Simulation summary

* ferrous pseudobrookite (FeTi₂O₅), (110) surface plane, on: cation, u: Fe 1: r2SCAN+U with 1 eV on Fe (remark: with the H2O split) cation-site H₂O adsorption energy -1.04 eV, CO adsorption energy minus H₂O adsorption energy on a metal/metalloid cation 0.61 eV
* Cu₂LiSbS₄ [I4̄2m, tetragonal]: r2SCAN minimum swap energy ΔE_swap over pairs of unlike atoms 0.04 eV
* TeSe [P3₁21, trigonal], (101̄0) surface plane: r2SCAN+rVV10 specific surface energy 0.22 J m-2
* NaBi [P4/mmm]: r2SCAN+rVV10 magnetization M 0.00 μB per atom
* Ga₄CaO₇ [C2/c, monoclinic]: HSE06 atomic volume 13.6 A^3/atom [experimental value: volume 13.36 Å³/atom (diffraction)]
* SnCdAg₂SeS₃ [Cm, monoclinic], point defect Co_Ag: r2SCAN+rVV10, against HSE06's band edges E_C − E_D 0.14 eV, depth of the defect's deepest level from the nearer band edge 0.14 eV
* Ga₅CuTi₄ [P4/m, tetragonal]: r2SCAN ρ 6.65 g/cc, decomposition energy ΔE_d (compound minus competing phases) 25 meV per atom, cohesive energy (E_coh) 4.13 eV per atom, Fermi-level density of states 0.59 per eV per atom
* CsTmW2O8 [C2/c]: HSE06 atomic volume 13.6 A^3/atom
* W2N3 [Cm]: r2SCAN+rVV10 atomic volume 10.8 A^3/atom
* CdGeSbAs [Cc, monoclinic]: HSE06 calculated band gap 0.29 eV
* Mg₂BaO₃ [Immm, orthorhombic]: HSE06 calculated E_g^dir 4.97 eV
* BaAs₃ [C2/m, monoclinic], (201) surface plane: r2SCAN+rVV10 specific surface energy 0.65 J m-2
* potassium metatantalate [Pnma, orthorhombic]: r2SCAN B_0 79 GPa [experimental value: KTaO3 (cubic perovskite, Pm-3m): bulk modulus 235 GPa (adiabatic)]
* In₈Cu₇PbTe₁₆ [I4̄, tetragonal]: HSEsol ρ 6.07 g/cc, decomposition energy ΔE_d (compound minus competing phases) 68 meV per atom
* BaNi₂As₂O₈ [R3̄, rhombohedral]: r2SCAN+U G-modulus 45 GPa, modulus of elasticity in tension 112 GPa
* BiZr₃Te [P4/nmm, tetragonal]: r2SCAN ρ 7.55 g/cc, decomposition energy ΔE_d (compound minus competing phases) 128 meV per atom, cohesive energy (E_coh) 4.87 eV per atom, Fermi-level density of states 0.51 per eV per atom
* CuAuTe4 [P2/c]: HSE06 calculated band gap 0.00 eV
* Ni₂TaSe₂ [Pnma, orthorhombic]: r2SCAN+rVV10 magnetization M 0.00 μB per atom
* xifengite (Fe₅Si₃), (101̄0) surface plane: r2SCAN work function φ 4.88 eV
* NiAs-type MgPo [P63/mmc]: r2SCAN+rVV10 ρ 6.83 g/cc, cohesive energy (E_coh) 2.85 eV per atom [experimental value: density 6.7 g/cm³ (NiAs type, calculated from lattice parameters)]
* Sb2AsS2 [C2/m]: r2SCAN+rVV10 G-modulus 22 GPa, modulus of elasticity in tension 55 GPa
* Ni₂CuO₄ [Fd3̄m, cubic]: the RPA on formation and cohesion (on r2SCAN's orbitals) ΔE_f^RPA -0.87 eV per atom, cohesive energy in the random-phase approximation 3.96 eV per atom
* Be₂Ge₂AsP₃ [C2, monoclinic]: r2SCAN r2SCAN high-frequency relative permittivity 9.96
* rh-diindium trioxide, (101̄4) surface plane: r2SCAN specific surface energy 1.51 J m-2